{"compound": "Mn2NiO3", "space_group": "P-3m1", "method": "GGA-PBE", "magnetic moment [Bohr magnetons per atom]": 1.6}
{"compound": "Cs₂TiWCl₆", "space_group": "P3̄m1", "method": "GGA-PBE", "E_f [eV/atom]": -1.3}
{"compound": "LiBiHf2O6", "space_group": "Fm-3m", "method": "MACE-MPA-0 (machine-learned potential)", "polycrystalline longitudinal sound velocity [km/s]": 5.721, "polycrystalline transverse sound velocity [km/s]": 2.923, "Debye temperature from elastic constants [K]": 406.7}
{"compound": "AuIn₂Sn₂", "space_group": "I4/mmm", "method": "GGA-PBEsol", "volume per atom [Å³ per atom]": 24}
{"compound": "InAl3O6", "space_group": "Pm", "method": "GGA-PBEsol", "conduction-band effective mass [mₑ]": 0.34}
{"compound": "IrPtSi₂", "space_group": "P2₁/m", "system": "under biaxial strain of -3.6% in the (001) plane", "method": "revPBE", "electronic DOS in a window of about ±0.2 eV centered on the Fermi energy [states/eV per atom]": 0.133}
{"compound": "Pt₃Ge₂", "space_group": "Cmcm", "method": "GGA-PBEsol", "calculated bandgap [eV]": 0.0}
{"compound": "HfTa₂TiSi₄", "space_group": "Pmmm", "system": "at a pressure of 5 GPa", "method": "GGA-PBEsol", "electronic DOS in a window of about ±0.2 eV centered on the Fermi energy [states/eV per atom]": 0.469}
{"compound": "AuCu3-type LuGa₃", "observed": "volume 18.11 Å³/atom (diffraction)", "method": "BLYP", "volume per atom [Å³ per atom]": 20}
{"compound": "Ca₂NCl", "space_group": "R3̄m", "method": "r²SCAN", "average high-frequency dielectric constant": 4.306}
{"compound": "CaSnO₃", "space_group": "Pm3̄m", "system": "lattice fixed to that of CaTiO₃", "method": "r²SCAN", "remark": "doubtful", "hole effective mass (harmonic mean over directions) [mₑ]": 0.965}
{"compound": "SnSi4C5", "space_group": "Imm2", "system": "at 4 GPa", "method": "GFN1-xTB (tight binding)", "volume per atom [Å³ per atom]": 11}